monoclinic Li₅Ni₂NbO₈ (space group P2/c, no. 13) was studied in DFT (r2SCAN), where its max. atomic moment equals 1.63 μB, its magnetization equals 0.00 T and its FM stabilisation energy against the most favourable competing order equals -4 meV per magnetic atom.
Within DFT (r2SCAN), rhombohedral EuTh₂As₂ (space group R3̄m, no. 166) (remark: the magnetic order is undecided) is found to have a max. atomic moment of 6.73 μB, a magnetization of 0.00 T, a magnitude of the spin polarization at the Fermi level of 0.0 % and a FM stabilisation energy against the most favourable competing order of -2 meV per magnetic atom.
half-Heusler MnNiSb was studied in DFT (PBE), where its max. atomic moment equals 3.62 μB, its magnetization equals 0.90 T, its magnitude of the spin polarization at the Fermi level equals 100 % and its FM stabilisation energy against the most favourable competing order equals 180 meV per magnetic atom. Experimentally, it has an ordered moment of 3.79 μB (for Mn, 15 K, polarized neutron scattering) and a saturation magnetisation of 0.84 T (cubic, 298 K).
Within r²SCAN+U, monoclinic KFeF₅ (space group C2/c, no. 15) is found to have a max. atomic moment of 3.26 μB, a magnetization of 0.00 T and a FM stabilisation energy against the most favourable competing order of -53 meV per magnetic atom.
Within DFT (r2SCAN), cubic TiVZnGa (space group F4̄3m, no. 216) is found to have a max. atomic moment of 1.96 μB, a magnetization of 0.39 T, a magnitude of the spin polarization at the Fermi level of 62 % and a FM stabilisation energy against the most favourable competing order of 117 meV per magnetic atom.
Within r²SCAN+U+rVV10, tetragonal Rb₂MoCl₄ (space group P4/mmm, no. 123) is found to have a max. atomic moment of 2.66 μB, a magnetization of 0.00 T and a FM stabilisation energy against the most favourable competing order of -70 meV per magnetic atom.
Within DFT (PBE), tetragonal MnPt₂N (space group I4/mmm, no. 139) is found to have a max. atomic moment of 2.65 μB, a magnetization of 0.73 T, a magnitude of the spin polarization at the Fermi level of 6 % and a FM stabilisation energy against the most favourable competing order of 43 meV per magnetic atom.
orthorhombic Co₅H (space group C222₁, no. 20) was studied in DFT (r2SCAN), where its max. atomic moment equals 1.79 μB, its magnetization equals 1.81 T, its magnitude of the spin polarization at the Fermi level equals 61 % and its FM stabilisation energy against the most favourable competing order equals 123.1 meV per magnetic atom.
Within DFT (r2SCAN), orthorhombic K₇Ni₄S₂F₇ (space group Cmmm, no. 65) (remark: the magnetic order is undecided) is found to have a max. atomic moment of 0.45 μB, a magnetization of 0.05 T, a magnitude of the spin polarization at the Fermi level of 10 % and a FM stabilisation energy against the most favourable competing order of 0.0 meV per magnetic atom.
Within r²SCAN+U, orthorhombic Mn₂F₅ (space group C222₁, no. 20) (remark: the magnetic order is undecided) is found to have a max. atomic moment of 4.17 μB, a magnetization of 0.00 T and a FM stabilisation energy against the most favourable competing order of 0.0 meV per magnetic atom.
Within DFT (r2SCAN), triclinic Fe₂B₂O₅ (space group P1̄, no. 2) is found to have a max. atomic moment of 3.37 μB and a magnetization of 0.00 T.
Within DFT (r2SCAN), tetragonal FeAuI₄ (space group I4̄, no. 82) is found to have a max. atomic moment of 3.66 μB, a magnetization of 0.00 T and a FM stabilisation energy against the most favourable competing order of -33 meV per magnetic atom.